Calculated properties

Formula; Space group; System; Theory; Remark; Result; observed
SnSe2O6; P2_1/c, No. 14; -; DFT (PBE); -; "density 3.912 g/cm³; average nearest-neighbour interatomic distance 1.776 Å; lattice constant a 5.387 Å; b 7.449 Å; unit-cell parameter c 9.497 Å; lattice angle β of the conventional cell 123.9 deg"; density = 4.68 g/cm³ (β, monoclinic, single crystal, calculated from X-ray cell), a = 4.784, b = 8.529, c = 6.943 Å (single crystal, single-crystal X-ray diffraction, on the paper's own axes)
ZnTe; Cmcm; on the lattice of MnTe; DFT-LDA; -; calculated E_g 0.0 eV; unstrained ZnTe (F-43m): band gap = 2.2 eV (approximate)
SnCr3O8; Pmmm, No. 47; -; DFT (PBE); -; volume 10 A^3/atom; -
Zn3Sc2Sb4; P-43m, No. 215; at p = 1 GPa; DFT-LDA; -; volume 27 A^3/atom; -
NiCoRuSi6; I4mm, No. 107; -; MACE-MPA-0 (machine-learned potential); -; volume 14 A^3/atom; -
B2 RhAl; Pm-3m; at 15 GPa; DFT (PBEsol); -; "near-Fermi-level density of states (DOS, window half-width ≈ 0.2 eV) 0.235 states/eV per atom; average v_F 6.198 10⁵ m/s"; -
ZrBaO2Cl2; P4mm, No. 99; at p = 4 GPa; DFT (PBEsol); -; "lattice constant a 3.773 Å; unit-cell parameter c 7.230 Å; density 5.347 g/cm³; average nearest-neighbour interatomic distance 2.468 Å; distance from zirconium to the closest atom in its first coordination shell 2.072 Å; maximum distance from Zr to its first-shell neighbors 2.072 Å"; -
hafnium nitride; F-43m, No. 216; -; DFT (PBEsol); -; "shear sound speed (polycrystalline) 2.804 km/s; Debye temperature from elastic wave velocities 384.4 K"; HfN (B1, Fm-3m): Debye temperature = 421 K (calorimetric, computed per mole of metal atoms, not per mole of all atoms, low-temperature specific heat)
MnCdS2; P3m1, No. 156; -; PBE+U; not the ground state; largest local spin magnetic moment μ_spin 4.254 Bohr magnetons; -
InKP2S7; C2, No. 5; (010) plane strained biaxially by +3%; MACE-MPA-0 (machine-learned potential); -; volume 28 A^3/atom; unstrained InKP2S7 (C2): volume = 24.74 Å³/atom (diffraction)
Ba2HgZnO4; P4/mmm; +2% biaxial strain in the (001) plane, other dimensions held; HSEsol; -; calculated E_g 1.2 eV; -
Ge7Si3; R3m, No. 160; at p = 2 GPa; DFT (PBEsol); -; electron band mass 0.21 m_0; -
InSc2Y2N5; I4mm, No. 107; (001) plane strained biaxially by -2%; MACE-MPA-0 (machine-learned potential); -; volume 13 A^3/atom; -
antifluorite potassium selenide; -; (001) plane strained biaxially by -1.5%; PBEsol+SOC; -; electron band mass 0.32 m_0; -
VAg2Li2O4; Amm2, No. 38; -; r2SCAN meta-GGA; -; magnetization M 0.0 Bohr magnetons per atom; -
strontium yttrium ruthenate; R-3, No. 148; -; HSE06@PBE; -; calculated E_g 2.2 eV; -
wurtzite magnesium telluride; -; at p = 1.5 GPa; DFT (PBE); -; "lattice constant a 4.547 Å; unit-cell parameter c 7.398 Å; density 3.809 g/cm³; average nearest-neighbour interatomic distance 2.780 Å; distance from tellurium to the closest atom in its first coordination shell 2.780 Å; maximum distance from Te to its first-shell neighbors 2.785 Å"; MgTe (wurtzite, P63mc) at ambient pressure: a = 4.54, c = 7.39 Å (298 K), density = 3.85 g/cm³
SnSiO4; F-43m; -; PBE+D3; -; calculated E_g 2.7 eV; -
Pb2KO6I; Fm-3m, No. 225; -; DFT (PBE); doubtful; hole effective mass (harmonic mean over directions) 2.493 m_0; -
8H-SiC; P63mc; +3% biaxial strain in the (10-10) plane, other dimensions held; DFT (PBEsol); -; "average nearest-neighbour interatomic distance 1.907 Å; distance from silicon to the closest atom in its first coordination shell 1.906 Å; maximum distance from Si to its first-shell neighbors 1.946 Å"; -
IrPd2Au3; C2/m; -0.8% biaxial strain in the (100) plane; DFT (PBEsol); -; "near-Fermi-level density of states (DOS, window half-width ≈ 0.2 eV) 0.917 states/eV per atom; strain energy 1.796 meV/atom; half-trace of the in-plane stress tensor (compression negative) -2.220 GPa"; -
zinc-blende gallium antimonide; F-43m, No. 216; -; PBEsol+D3; -; compression modulus 51 GPa; bulk modulus = 57 GPa
InCr2FeO4F4; -; sheet; DFT (PBE); not the ground state; calculated E_g 0.0 eV; -
B3 beryllium telluride; -; -; DFT (PBE); -; electron band mass 0.36 m_0; -
Re3B; Cmcm, No. 63; -; DFT (PBEsol); -; near-Fermi-level density of states (DOS, window half-width ≈ 0.2 eV) 0.569 states/eV per atom; -
AlZnCuMn; P4mm, No. 99; -; MACE-MPA-0 (machine-learned potential); without LO-TO splitting; ω_max(Γ) 298 cm^-1; -
Mn2SSe; P3m1, No. 156; -; DFT (PBE); doubtful; "near-Fermi-level density of states (DOS, window half-width ≈ 0.2 eV) 0.356 states/eV per atom; spin polarisation near the Fermi level -38.70 %"; -
Ag3Na3O2I2; P-4m2, No. 115; (001) plane strained biaxially by -1%; DFT (PBEsol); -; "lattice constant a 4.589 Å; unit-cell parameter c 9.087 Å; density 5.886 g/cm³; average nearest-neighbour interatomic distance 2.451 Å; distance from silver to the closest atom in its first coordination shell 2.219 Å; maximum distance from Ag to its first-shell neighbors 2.299 Å"; -
vanadium disulfide; Pa-3, No. 205; (001) plane strained biaxially by +2%; CHGNet 0.3.0 (machine-learned potential); -; volume 16 A^3/atom; -
NiBNP; P-6m2, No. 187; (0001) plane strained biaxially by -1.2%; DFT-LDA; -; "near-Fermi-level density of states (DOS, window half-width ≈ 0.2 eV) 0.511 states/eV per atom; strain energy 7.527 meV/atom; half-trace of the in-plane stress tensor (compression negative) -8.124 GPa"; -
LiAgCl3; R3c; -; PBE+D4; -; volume 21 A^3/atom; -
PdPtSe4; P2/m, No. 10; -; DFT-LDA; doubtful: it includes the strain energy of another functional's geometry; formation energy from the elements -0.4 eV atom⁻¹; -